V2Cu2AlIn (P4/nmm), 2 + 2 superlattice | PET-OMat-S (machine-learned potential) | E_form -0.1 eV per atom
Fe2PtPdSiGe (P4mm), 1 + 1 superlattice | PET-OMat-S (machine-learned potential) | elastic stiffness c44 21.66 GPa | highest phonon frequency at q = 0 for the cell used in the calculation 388.2 cm⁻¹ | Hill-averaged Poisson ratio 0.403 | isotropic aggregate V_P 4.539 km s⁻¹ | transverse sound velocity v_t of the polycrystalline aggregate 1.828 km s⁻¹ | Debye temperature derived from elastic moduli 257.4 K
Ba2MoWO8 (P2/c), 2 + 2 superlattice | rSCAN (remark: doubtful: it includes the strain energy of another functional's geometry) | E_form -2.8 eV per atom
SrMgPH (P-6m2) | LDA (remark: doubtful: the cell's symmetry or starting geometry may have kept it from a lower structure) | CBM effective mass 0.32 mₑ
cubic BAs (F-43m) | MACE-MPA-0 (machine-learned potential) | mean atomic volume 14 Å^3/atom; vs measured: volume 13.63 Å³/atom (diffraction)
Pt₂B (P6₃/mmc, No. 194) | LDA | mean atomic volume 12 Å^3/atom
Co₄CuAg (P4/nmm, No. 129), superlattice, 2/2 stacking | PBEsol | volumetric mass density 9.671 g/cm3 | average distance from each atom to its closest neighbor 2.413 Å | lattice parameter a 2.602 Å | length of lattice vector c 20.65 Å | mean Ag–neighbor distance (12 nearest neighbors) 2.688 Å | mean Cu–neighbor distance (12 nearest neighbors) 2.533 Å
NbTe2 (P-6m2) | r²SCAN+D3(BJ)-ATM (remark: doubtful: it includes the strain energy of another functional's geometry) | E_form -0.5 eV per atom
ZrMnGaC (P6̄m2, No. 187) | r2SCAN (remark: doubtful) | E_form -0.4 eV per atom
zinc selenide (P4₂/mnm, No. 136) | HSE06 | theoretical E_g 2.5 eV; vs measured: ZnSe (F-43m): band gap 2.7 eV (bulk)
Hf3Zr3FeSe2 (P31m), 2 + 2 superlattice | MACE-MPA-0 (machine-learned potential) | Voigt–Reuss–Hill shear modulus 53.37 GPa | isotropic Young's modulus in the Voigt–Reuss–Hill (VRH) scheme 142.8 GPa | Hill-averaged Poisson ratio 0.338 | isotropic aggregate V_P 4.700 km s⁻¹ | transverse sound velocity v_t of the polycrystalline aggregate 2.327 km s⁻¹ | Debye temperature derived from elastic moduli 290.7 K
Ru₆Co₄CuNi (P3m1, No. 156), superlattice, 2/2 stacking | MACE-MPA-0 (machine-learned potential) | mean atomic volume 13 Å^3/atom
In₂GaAlAs₄ (Cm, No. 8) | AM05 (remark: doubtful: the gap is so narrow that the bands may be crossed or inverted) | theoretical E_g 0.1 eV
TaRu (P4/nmm, No. 129) | RPA@r²SCAN | E_form -0.2 eV per atom
delafossite silver aluminate (R3̄m, No. 166) | HSE06 | theoretical E_g 2.8 eV; vs measured: optical gap 3.6 eV (powder, diffuse reflectance)
MnCu₄ZnAl₂ (P4/mmm, No. 123) | LDA | density of states within about 0.4 eV of the Fermi energy 0.394 states/eV per atom | spin polarization P close to the Fermi level -16.41 % | largest local magnetic moment (spin contribution) 2.844 μ_B
IrFe₂Co₂Ni (P2, No. 3), superlattice, 1/1 stacking | PBEsol+DMFT | theoretical E_g 0.0 eV
Ag₂BrI, two-dimensional crystal, bilayer, 180° twist, I on top of Ag | HSE06@PBE | theoretical E_g 2.3 eV
ZrTiSi₂ (Pmn2₁, No. 31) | LAK | density of states within about 0.4 eV of the Fermi energy 0.326 states/eV per atom
VPdPt₄ (C2/m, No. 12) | r2SCAN | mean Pt–neighbor distance (12 nearest neighbors) 2.757 Å
L10 TiIr | PBEsol | mean atomic volume 15 Å^3/atom; vs measured: volume 14.74 Å³/atom (diffraction)
HfTaSi (Pnma, No. 62) | SG4 | mean atomic volume 17 Å^3/atom
Ni2SnTe2, sheet, two layers, turned 180°, Te over Sn | r²SCAN+D3(BJ) | lattice parameter a 3.831 Å | average distance from each atom to its closest neighbor 2.544 Å | vertical height h between the lowest and highest atoms 13.19 Å | center-to-center interlayer distance 8.002 Å
HfBiTe, two-dimensional crystal, bilayer, 180° twist, Te on top of Hf | r²SCAN+D3(BJ) | lattice parameter a 3.744 Å | average distance from each atom to its closest neighbor 2.905 Å | vertical height h between the lowest and highest atoms 11.41 Å | center-to-center interlayer distance 7.405 Å
NaCaCl3 (R3c) | HSE06 | mean atomic volume 27 Å^3/atom
Hf₂Ti₂In₂AlGa (Pmm2, No. 25), superlattice, 1/1 stacking | r2SCAN | mean Ga–neighbor distance (12 nearest neighbors) 2.887 Å
Ru₂Al₃ (I4/mmm, No. 139) | HSE03 | theoretical E_g 0.0 eV
Rb₂K₂ZnCdPbSn (Cm, No. 8), superlattice, 1/1 stacking | PET-MAD-S 1.6 (machine-learned potential) | Debye temperature derived from elastic moduli 129.3 K
In₂SeS (P4/nmm, No. 129), superlattice, 4/4 stacking | HSE06 | theoretical E_g 0.0 eV
Na₂SrCaSb₂ (P4̄m2, No. 115), superlattice, 1/1 stacking | HSE06 | E_form -0.9 eV per atom
MgZnSbN3 (Cm), 1 + 1 superlattice | PBE0 | theoretical E_g 2.8 eV
TaNbTe4 (P3m1), 2 + 2 superlattice | HSEsol | theoretical E_g 0.0 eV